First-principles data

Formula; Symmetry; System; Method; Result; lab value
VSiC2; R3m; (11-20) surface, 4.6 Å film; LDA; work function φ 4.91 eV; -
B2 AlRh; Pm-3m; neutral Al monovacancy, simulation box of 32 atoms; r2SCAN; DOS within ~0.4 eV of E_F 0.176 states/eV per atom; -
2H ε-GaSe; -; sheet, 3-layer; LDA; computed minimum direct band gap 1.332 eV; bulk GaSe (P-6m2): smallest direct gap 2.13 eV (10 K, quoted from Cingolani 1988)
Y2Ge2O7; C2/m; -; PBEsol; "computed widest DOS gap near the Fermi level E_F 4.027 eV; computed E_LUMO − E_HOMO 4.027 eV"; -